Formula	Space group	System	Functional	Remark	Result	experimental value
GeMoP2F4	Amm2	-	PET-MAD-S 1.6+D3(BJ) (machine-learned potential)	without LO-TO splitting	highest zone-center phonon frequency 672 cm-1	-
PdTeSe	P21/c	ε_[001] = -0.8%, uniaxial	GGA-PBEsol	doubtful: this method may have relaxed the cell to another structure than the given one	density of states within about 0.4 eV of the Fermi level 0.568 states/eV per atom; energy relative to the unstrained cell 0.398 meV/atom; uniaxial stress, positive in tension -0.737 GPa	-
CdZnTe2	P-4m2	ε_[001] = +0.8%, uniaxial	MS2	-	volume 31.0 Å³/atom	-
TiSTe	-	sheet, -0.75% uniaxial strain in its plane, at right angles to a shortest lattice vector	revPBE	-	work function 4.97 eV	-
Pt2GeSi	P21/m	-	GGA-PBE	without LO-TO splitting	highest zone-center phonon frequency 376 cm-1	-
Sn3Ge5	P3m1	-	PBE0	-	computed band gap 0.00 eV	-
hcp platinum	P63/mmc	biaxially strained by +4.5% in the (0001) plane	GGA-PBE	-	volume 16.2 Å³/atom	unstrained Pt (Fm-3m): volume 15.09 Å³/atom (diffraction)
Hf5CN4	R-3m	biaxially strained by -0.8% in the (0001) plane	GGA-PBE	-	volume 11.7 Å³/atom	-